LDA predicts that F₆FeNb (Fm3̄m) (+1% biaxial strain parallel to (001)) has a total magnetic moment per atom of 0.38 μ_B/atom.

PET-OMat-S (machine-learned potential) predicts that C₂N₂TaZr₃ (R3̄m) (+3% biaxial strain parallel to (0001)) has a lowest zone-center optical phonon frequency (negative if imaginary) of 100.0 cm^-1.

mTASK predicts that PtS₆WZr (P3m1) has a DOS within ~0.2 eV of EF of 0.167 states/eV per atom.

PET-OMat-S (machine-learned potential) gives FeSbV (F4̄3m) a mean phonon thermal conductivity κph at a temperature of 300 K of 18.38 W/m-K and an average lattice thermal conductivity of the isotopically pure crystal at room temperature of 18.51 W/m-K. Experiment gives FeSbV (F-43m) a thermal conductivity of 13 W/(m K) (300 K).

r2SCAN predicts that Cd₂Cl₇Na₃ (I4/mmm) has an enthalpy of formation of -1.59 eV per atom.

LDA predicts that AgCa₂Ga (Fm3̄m) has a lowest zone-center optical phonon frequency (negative if imaginary) of 77.96 cm^-1.

LDA predicts that Si₂Sn₃ (Imm2) has a calculated band gap of 0.00 eV.

r2SCAN gives BeCd₂Te₃ (Cc) a mean clamped-ion dielectric constant of 7.445 and an orientationally averaged refractive index in the long-wavelength limit of 2.729.